{"compound": "ZrSnSe3Te", "space_group": "P3m1", "system": "at the lattice parameters of ZrTiSe3Te", "method": "r2SCAN+rVV10", "remark": "without LO-TO splitting", "maximum zone-center phonon frequency (no LO-TO splitting) [cm⁻¹]": 271}
{"compound": "MnCo4Ga3", "space_group": "R-3m", "system": "biaxially strained by -2.4% in the (0001) plane", "method": "GGA-PBEsol", "remark": "without LO-TO splitting", "maximum zone-center phonon frequency (no LO-TO splitting) [cm⁻¹]": 298}
{"compound": "Mg3InN", "space_group": "Pm-3m", "method": "r²SCAN", "remark": "without LO-TO splitting", "maximum zone-center phonon frequency (no LO-TO splitting) [cm⁻¹]": 438}
{"compound": "beta-trisilicon tetranitride", "space_group": "P63/m", "system": "at p = 6 GPa", "method": "GGA-PBEsol", "remark": "without LO-TO splitting", "maximum zone-center phonon frequency (no LO-TO splitting) [cm⁻¹]": 1069, "measured": "Si3N4 (P63/m) at ambient pressure: highest zone-centre phonon 1047 cm⁻¹ (Raman)"}